Computed values

ScPt2Ga (P6_3/mmc, No. 194) was studied in r2SCAN, where its ρ equals 12.29 g/cm3, its decomposition energy (negative if stable) equals 7 meV atom⁻¹, its E_coh equals 5.66 eV per atom and its density of states at the Fermi level equals 0.59 per eV per atom.
Within r2SCAN, Rb2GaAlF6 (Fm-3m) is found to have a V/N of 16 Å^3/atom.
Within PBE, LaO (P-3m1, No. 164) is found to have an E_form of -2.8 eV per atom.
Within r2SCANh, LiCuO (I4/mmm) is found to have an E_form of -1.3 eV per atom. Experimentally, it has a formation enthalpy of -391.9 kJ/mol (powder, 298 K, oxide melt drop solution calorimetry).
U4ZrN5 (I4/m, No. 87) was studied in r2SCAN, where its ρ equals 13.08 g/cm3, its decomposition energy (negative if stable) equals 30 meV atom⁻¹, its E_coh equals 6.74 eV per atom and its density of states at the Fermi level equals 0.66 per eV per atom.
Within r2SCAN, VIrAs (Pnma, No. 62) is found to have a calculated smallest valence-to-conduction band separation at the same k-point of 0.36 eV.
CaTi(BO3)2 (R-3, No. 148) was studied in r2SCAN+rVV10, where its incompressibility equals 137 GPa.
Within a study of an altermagnet's splitting in HSE06 (with r2SCAN's k-mesh correction), alpha-Cu2V2O7 (remark: from a coarse k-mesh) is found to have an average altermagnetic spin splitting (HSE06) of 0.017 eV.